According to PET-MAD-S 1.6 (machine-learned potential), Sc2TaC2 (space group C2/c) (under biaxial strain of -3% in the (001) plane) has a V/N of 14.0 Å3/atom.

According to r2SCAN+D3(BJ), AsSe (space group Cmc21) (pressurized to 4.5 GPa) has a density of states N(E) averaged over approximately EF ± 0.4 eV of 0.334 states/eV per atom.

At the HSE06+D3 level, HfSn2SSe5 (space group P3m1) (-0.75% uniaxial strain along [1-100]) shows a length of lattice vector a of 3.746 angstrom, a c lattice constant of 18.99 angstrom, a density of 6.037 g cm⁻³, an average nearest-neighbor distance of 2.647 angstrom, a smallest first-neighbour distance of selenium of 2.671 angstrom and a longest Se–neighbour distance in the first coordination sphere of 2.687 angstrom.

At the r2SCAN meta-GGA level, Mg4SiGe3P2As6 (space group P1) shows a harmonic mean of the directional hole effective masses of 0.251 mₑ.

At the PET-OMAD-S (machine-learned potential) level, La2Pt2CuAuZn4 (space group P-4m2) (+2.25% uniaxial strain along [110]) shows a V/N of 18.9 Å3/atom.

According to DD-RSH-CAM, Be2SSe (space group I-42d) has a calculated bandgap energy of 4.12 eV.

At the DD-PBE0 level, C4H4Cl2HgN2 (space group C2/c) shows a calculated bandgap energy of 4.64 eV.

According to HSE06 hybrid DFT, SrCaCu2As2 (space group P-3m1) (uniaxial [0001] strain of +0.75%) has a calculated Eg (direct) of 0.953 eV.

According to CAM-B3LYP, zincblende GaN (space group F-43m) (+1.6% uniaxial deformation along [110], cell otherwise fixed) has a calculated bandgap energy of 5.91 eV. Experimentally, unstrained GaN (zincblende, F-43m) has a band gap of 3.3 eV (0 K, direct).

At the r2SCAN meta-GGA level, Rb2HCl (space group P4/mmm) (remark: without LO-TO splitting) shows a highest optical phonon frequency at Γ of 397 cm⁻¹.

At the DFT (PBEsol) level, Y2ScAlN4 (space group Cmmm) shows a V/N of 12.4 Å3/atom.

According to HSE06 hybrid DFT, Pb2Cd2SnSe5 (space group P-1) has a calculated bandgap energy of 0.70 eV.

According to SCAN, Mg2CuAlS4 (space group I-42m) (with the lattice vectors of Mg2CuAlSe4) (remark: doubtful) has a harmonic mean of the directional hole effective masses of 4.987 mₑ.

According to DFT (PBEsol), Fe14CoIn (space group Cmmm) has a V/N of 11.5 Å3/atom.

According to revTPSS, Ca2SiTe4 (space group P21/m) (remark: doubtful: it includes the strain energy of another functional's geometry) has an enthalpy of formation of -0.94 eV/atom.

According to r2SCAN meta-GGA, In2Al4As3P3 (space group P3m1) has a speed of sound (shear waves, polycrystal) of 3.265 km s⁻¹ and an elastic-constant Debye temperature TD of 378.4 K.

At the HSE06+D3 level, C7H9NO2Se (space group P1) shows a calculated bandgap energy of 5.22 eV.

At the DFT-LDA level, LuNiGa2 (space group Cmcm) (remark: doubtful: it includes the strain energy of another functional's geometry) shows an enthalpy of formation of -0.69 eV/atom.

At the PBEsol+DMFT level, Ti2CrCN2 (space group Fmm2) (at 4 GPa) shows a maximum dynamically screened moment of a d shell in the paramagnetic state of 2.319 μ_B and a largest instantaneous d-shell magnetic moment of 2.746 μ_B.

According to HSE06 hybrid DFT, SrMnZn3 (space group Pm-3m) (remark: not the ground state) has a V/N of 24.8 Å3/atom.

According to optB88-vdW, HfZr2PtAu2Al3 (space group Amm2) (-4.5% biaxial strain in (001), no Poisson relaxation) has a density of states N(E) averaged over approximately EF ± 0.2 eV of 0.363 states/eV per atom, a strain energy of 88.49 meV per atom and a mean biaxial stress (tension positive) of -19.09 GPa.

At the r2SCAN meta-GGA level, PbCd6S7 (space group R3m) shows an enthalpy of formation of -0.74 eV/atom.

At the HSE06+D3(BJ) level, C4H5F2NO2 (space group P21/c) (pressurized to 1.5 GPa) shows a V/N of 8.4 Å3/atom. In experiments on C4H5F2NO2 (P21/c) at ambient pressure, the volume is 9.49 Å³/atom (293 K, diffraction).

According to HSE06 hybrid DFT, Zr4FeN2 (space group Cmcm) (spins antiparallel between neighbouring (001) planes) has a density of states N(E) averaged over approximately EF ± 0.4 eV of 0.363 states/eV per atom.